DFT results

## AlInN$_{2}$ (space group #156), at 6 GPa
MN15 results
calculated smallest direct gap: 3.861 eV
lab value: Al0.5In0.5N (alloy, wurtzite, P63mc): optical gap = 2.56 eV (film, sputtered on sapphire, degenerate n-type 10^20-10^21 cm-3, Burstein-Moss shifted)

## InAl2P3 (space group I-4m2), -1% biaxial strain in the (001) plane
HSE results
calculated smallest direct gap: 2.553 eV

## Mg$_{2}$Cd$_{3}$STe$_{4}$ (space group #160)
HSE results
calculated smallest direct gap: 1.313 eV
hole mass (harmonic mean over directions): 0.345 m_e

## BiSeBr (space group #11), on the lattice of BiTeBr
DD-r2SCANH+SOC results
calculated smallest direct gap: 2.093 eV
lab value: BiSeBr (Pnma): smallest direct gap = 1.54 eV (film, room-temperature photoluminescence peak)

## Cd$_{3}$S$_{2}$Se (space group #186)
HSE results
calculated smallest direct gap: 1.758 eV

## Sn$_{2}$CdSe$_{3}$ (space group #164)
HSE results
calculated smallest direct gap: 0.382 eV

## AuLaPbSeTe$_{2}$ (space group #63)
HSE results
calculated smallest direct gap: 1.413 eV

## Al$_{4}$ZnAs$_{4}$S (space group #160)
HSE results
calculated smallest direct gap: 2.316 eV

## Ga2O3 (space group Pnma), on the lattice of Sc2O3
HSE results
remark: doubtful: the cells may differ in a second way, such as a distortion that only some of them made, so their differences needn't come from the stated change
calculated smallest direct gap: 2.706 eV
lab value: unstrained Ga2O3 (β, C2/m): smallest direct gap = 4.9 eV (ARPES)

## In$_{4}$HgP$_{4}$Se (space group #160)
DD-r2SCANH+SOC results
calculated smallest direct gap: 1.020 eV

## Mg$_{4}$GeSn (space group #166)
mTASK results
calculated smallest direct gap: 1.565 eV

## SnZrS$_{4}$ (space group #82)
GW (G0W0@HSE06) results
calculated smallest direct gap: 3.299 eV

## moganite (SiO$_{2}$) (space group #15)
r2SCAN+D3(BJ)-ATM results
calculated smallest direct gap: 6.825 eV
lab value: SiO2 (P42/mnm): optical gap = 8.75 eV (single crystal, 290 K, optical absorption threshold)

## CsLi2BiBr6 (space group R-3)
PBEsol+D3(BJ) results
calculated smallest direct gap: 3.372 eV

## zinc blende CdTe, at 2 GPa
GGA-PBEsol results
calculated smallest direct gap: 0.774 eV
lab value: CdTe (zinc blende, F-43m) at ambient pressure: band gap = 1.47 eV (298 K)

## KAu₂PSe₄ (space group I222, No. 23), P = 4.5 GPa
GW (G0W0@r2SCAN) results
calculated smallest direct gap: 1.023 eV